Simulation summary

Task: estimate the r2SCAN+U result for potassium tetrachlorochromate(II) (Cmce).
Answer: theoretical lowest direct bandgap 1.35 eV

Task: estimate the r2SCAN result for SmN (Fm-3m) (remark: 4f moments left out).
Answer: net spin moment 0.0 μB/atom
When it is measured, the net moment is 0.0175 μB/atom (roughly, with spin and orbital parts nearly cancelling).

Q: What does r2SCAN+rVV10 give for AgLuSrTe₃ (Cmcm)?
A: The E_f is -1.4 eV atom⁻¹.

Q: What does r2SCAN+rVV10 give for S₄TaTl₃ (I4̄3m)?
A: The ρ is 6.84 g cm⁻³ and the atomization energy per atom is 4.25 eV atom⁻¹.

Task: estimate the PBE result for Al₂Ru (Fddd).
Answer: net spin moment 0.0 μB/atom

Task: estimate the r2SCAN result for BMnO₃ (C2/c).
Answer: net spin moment 0.0 μB/atom

Task: estimate the HSE06 result for AlCuMg₃S₅ (P3m1).
Answer: theoretical band gap 1.1 eV

Q: What does HSEsol give for STeZn₂ (I4̄2d)?
A: The theoretical band gap is 2.5 eV.
Measurements on ZnS0.5Te0.5 (alloy) find a band gap of 2.36 eV.

Task: estimate the r2SCAN+U result for YNbO4 (Ima2).
Answer: net spin moment 0.0 μB/atom

Task: estimate the r2SCAN+U result for FeFrO₆Sn₂ (P2/m).
Answer: atomic volume 19 Å³ per atom

Task: estimate the r2SCAN result for BaLaMnO₄ (P4/mmm).
Answer: ρ 6.43 g cm⁻³, formation energy with respect to competing phases 33 meV atom⁻¹, atomization energy per atom 5.90 eV atom⁻¹ and electronic DOS g(EF) 0.06 per eV per atom

Task: estimate the r2SCAN result for Ca₂KSb₂ (I4/mmm).
Answer: theoretical lowest direct bandgap 0.58 eV

Task: estimate the a learned potential, on a structure that the potential relaxed and DFT didn't result for Li2Ca2CrN4 (C2/m).
Answer: volume after relaxation with a machine-learning interatomic potential instead of DFT 12.72 Å³ per atom, MLIP formation energy (MLIP-relaxed structure, no DFT relaxation) -0.743 eV atom⁻¹ and MLIP energy above competing phases (MLIP-relaxed structure, no DFT relaxation) 115 meV atom⁻¹

Task: estimate the r2SCAN+rVV10 result for AlAs₃RbZn₂ (P4₂/mmc).
Answer: ρ 4.63 g cm⁻³, formation energy with respect to competing phases 28 meV atom⁻¹, atomization energy per atom 2.91 eV atom⁻¹ and electronic DOS g(EF) 0.24 per eV per atom

Q: What does r2SCAN give for As₂BaO₆ (C2/c)?
A: The E_f is -1.9 eV atom⁻¹.

Q: What does r2SCAN+U give for CrO₆TeYb (P4̄2₁m)?
A: The theoretical band gap is 0.5 eV.